DFT results

Calculations on the point defect Ta_Y (site 4 of 4) in Ba3Y4O9 in R3 (25% Ta) with r²SCAN yield a computed widest gap near the Fermi level of 3.493 eV and a computed gap between filled and empty levels of 0.037 eV. In experiments on undoped Ba3Y4O9 (R3), the band gap is 5.59 eV (powder, diffuse reflectance).